- zinc-blende ZnS (F-43m), +2.25% shear strain between [001] and [110]: PET-MAD-S 1.6 (machine-learned potential) E$_{strain}$ 1.432 meV atom⁻¹, shear stress τ 1.057 GPa
- hafnium niobium vanadium oxide HfNbV$_{2}$O$_{8}$ (C2/m, No. 12), in the ferromagnetic phase: PBEsol (remark: doubtful: it includes the strain energy of another functional's geometry) formation energy from the elements -2.69 eV per atom
- Fe-Co-Pt-Ni compound FeCoPtNi (Pmmm, No. 47): RPBE magnetic moment per atom 1.46 μB per atom; vs measured: Fe0.25Co0.25Ni0.25Pt0.25 (alloy, Fm-3m): saturation moment per atom = 1.456 μB (50 K, isothermal magnetization curve)
- ordered Ta$_{0.25}$Nb$_{0.75}$P (Cmmm, No. 65): PBE average volume per atom 16.3 Å³/atom
- AgHF$_{2}$ (R$\bar{3}$m, No. 166): PBE+D4 (remark: doubtful) directionally averaged hole effective mass (harmonic mean) 5.040 m0
- Mg2Zn3O5 (I-4m2), +0.75% uniaxial strain along [001]: LDA calculated bandgap energy 1.27 eV; vs measured: Zn0.6Mg0.4O (alloy, wurtzite, P63mc): optical gap = 4.35 eV (film, 298 K, approximate, excitonic absorption edge, barrier layers, optical transmittance)
- Pt-Zn-Ag compound Pt$_{2}$ZnAg (P4/mmm, No. 123), biaxially strained by -3% in the (001) plane, cell otherwise fixed: PBEsol DOS near E$_{F}$ (about ±0.2 eV) 0.514 states/eV per atom, E$_{strain}$ 40.27 meV atom⁻¹, mean biaxial stress (tension positive) -15.44 GPa
- cubic perovskite BaZrO$_{3}$, biaxially strained by +2.4% in the (110) plane, cell otherwise fixed: TASK calculated minimum direct energy gap 4.357 eV; vs measured: unstrained BaZrO3 (cubic perovskite, Pm-3m): smallest direct gap = 5.3 eV (Gamma-Gamma)